With r2SCAN meta-GGA, we obtain for inverse trirutile WV2O6 (+0.75% [100] uniaxial strain) a volume of 10.5 Å³ per atom. Experiment gives unstrained WV2O6 (P42/mnm) a volume of 10.54 Å³/atom (diffraction).
With DFT (PBEsol), we obtain for TiTa4Fe5 [#123] (biaxially strained by -1.2% in the (001) plane) (remark: doubtful) a density of states within about 0.2 eV of the Fermi level of 0.773 states/eV per atom, a spin polarisation near the Fermi level of 67.27 % and an energy relative to the unstrained cell of 4.236 meV/atom.
Calculations on Au5Zn [#189] (-0.5% [0001] uniaxial strain) with PET-OMat-S (machine-learned potential) yield a volume of 17.5 Å³ per atom.
Calculations on Ru6Cd5P [#71] with DFT (PBEsol) yield a lowest optical phonon at the zone centre (negative if imaginary) of 44.01 cm⁻¹.
Calculations on ordered LaCd0.5Zn0.5SbO [#115] with DFT (PBEsol) yield an elastic constant C13 of 41.97 GPa, an elastic constant C33 of 77.93 GPa, an elastic constant C44 of 11.36 GPa, a Poisson's ratio (Hill average) of 0.337, a longitudinal speed of sound in a polycrystal of 3.701 km/s and a transverse speed of sound in a polycrystal of 1.837 km/s.
Calculations on ordered Na0.5Li0.5PbCl3 [#146] (in the NaLiSn2Cl6 lattice) with r2SCAN meta-GGA yield an elastic constant C33 of 23.37 GPa, an elastic constant C44 of 10.03 GPa, a Poisson's ratio (Hill average) of 0.310, a longitudinal speed of sound in a polycrystal of 2.699 km/s, a transverse speed of sound in a polycrystal of 1.415 km/s and an elastic Debye temperature of 155.8 K.
With r2SCAN+rVV10, we obtain for Pt3Cu4Sn [C2/m] (remark: doubtful: it includes the strain energy of another functional's geometry) a formation energy of -0.21 eV per atom.
Calculations on ordered In0.5Al0.5Se [#123] with DFT (PBEsol) yield a formation energy of -0.40 eV per atom.